First-principles data

Within r²SCAN, Pb₄GeS₅ in I4 is found to have a CBM effective mass of 0.26 m_e.
Al₅Sb₃Te₃ in Pmm2 was studied in WC, where its CBM effective mass equals 0.19 m_e.
ordered Hf₀.₅Zr₀.₅SiO₄ in Pm (lattice fixed to that of HfZrTi₂O₈) was studied in r²SCAN (remark: doubtful), where its CBM effective mass equals 2.49 m_e.
Within r²SCAN, PbZnTe₂ in P3m1 is found to have a CBM effective mass of 0.52 m_e.
Within MS0, B₄AlP₃As₂ in Imm2 is found to have a CBM effective mass of 0.47 m_e.
Within rVV10, C₇H₆BrN₃O₄S₂ in P1 (remark: doubtful: the cell isn't fully relaxed) is found to have a CBM effective mass of 3.87 m_e.
CuAlF₄ in P-43m (at 2 gigapascals) was studied in r²SCAN, where its CBM effective mass equals 0.55 m_e.
Within HSE, Li₂MgZrSeS₃ in Pm is found to have a CBM effective mass of 0.42 m_e.
Na3TeF in Pm-3m (+1.5% biaxial strain in the (001) plane) was studied in PBEsol+D3(BJ), where its CBM effective mass equals 0.23 m_e.
Within LDA, Ba2CaB2Se6 in C2/m is found to have a CBM effective mass of 0.84 m_e.
In experiments on unstrained ZnSe (F-43m), the electron mass is 0.13 m_e. wurtzite ZnSe in P6₃mc (under uniaxial strain of -1.5% in the [1-100] direction) was studied in r²SCAN, where its CBM effective mass equals 0.13 m_e.
In the lab, MoS2 (P63/mmc) shows an electron mass of 0.85 m_e (approximate, electron-doped surface layer, density of order 1e13 cm-2, ARPES). Within TASK, rhombohedral MoS₂ (remark: doubtful) is found to have a CBM effective mass of 0.63 m_e.
ordered Al₀.₅Ga₀.₅Te in Cm was studied in TASK (remark: doubtful), where its CBM effective mass equals 0.34 m_e.
Within r²SCAN, ordered Sc₀.₅In₀.₅N in P3m1 (-3.6% strain along [0001], no Poisson relaxation) is found to have a CBM effective mass of 0.22 m_e.
CsNaMnH₆ in F-43m was studied in rSCAN, where its CBM effective mass equals 2.62 m_e.
LaSH in P-6m2 (at 6 gigapascals) was studied in GGA-PBEsol, where its CBM effective mass equals 0.35 m_e.
Ba₂SrCdTe₄ in P2/m was studied in LDA, where its CBM effective mass equals 0.12 m_e.
Within TASK, C4H8N10O8 in P-1 (at 1.5 GPa) (remark: doubtful) is found to have a CBM effective mass of 4.80 m_e.
H₅NCl₂ in Imm2 (applied [010]–[001] shear of +1.8%) was studied in HSE06+D3, where its CBM effective mass equals 0.46 m_e.
ordered MgPbS₀.₅Se₁.₅ in P3m1 was studied in MS1, where its CBM effective mass equals 0.71 m_e.
Within PBEsol+D3(BJ), ZnGaF5 in Immm (+1.5% uniaxial strain along [100]) is found to have a CBM effective mass of 0.42 m_e.
BaHOBr in P6₃mc (lattice fixed to that of SrHOBr) was studied in GGA-PBEsol (remark: doubtful), where its CBM effective mass equals 0.80 m_e.
Within r²SCAN, ScBi₃Al₂O₉ in C2/m (remark: doubtful) is found to have a CBM effective mass of 0.29 m_e.
CsBr in Pm-3m (lattice fixed to that of TlBr) was studied in r²SCAN, where its CBM effective mass equals 0.46 m_e.